Computed values

DFT (PBEsol) run on PbB2CGe in Ima2, pressure: 6 GPa finished: volume = 14.5 Å³ per atom
PET-OMat-S (machine-learned potential) run on TaNiSi in F-43m finished: volume = 15.1 Å³ per atom
DFT (PBE) run on Ti3Sn3N8 in P-6 finished: volume = 15.6 Å³ per atom
MACE-MPA-0 (machine-learned potential) run on YSc6GaN8 in Pmm2 finished: volume = 11.7 Å³ per atom
PET-MAD-S 1.6 (machine-learned potential) run on PtCu2 in P-3m1, +1.5% biaxial strain parallel to (0001) finished: volume = 13.3 Å³ per atom
DFT (PBE) run on Sc2SeTe2 in P-6m2, +2% biaxial strain parallel to (0001) finished: volume = 32.0 Å³ per atom
vdW-DF-cx run on ZnGeO2 in Cmc21 finished: volume = 11.7 Å³ per atom
DFT (PBE) run on CsO3Cl in R3m finished: volume = 21.6 Å³ per atom [experiment: volume = 19.67 Å³/atom (298 K, diffraction)]
PBEsol+D3(BJ) run on Al5InN6 in P31m finished: volume = 11.0 Å³ per atom
PET-OMAD-S (machine-learned potential) run on ordered HfW0.5Mo0.5N2 in C2/m, pressure: 4.5 GPa finished: volume = 10.6 Å³ per atom
DFT (PBEsol) run on ordered Sc0.5In0.5N in Cm finished: volume = 11.9 Å³ per atom
DFT-LDA run on MnCo in P-6m2 finished: volume = 9.8 Å³ per atom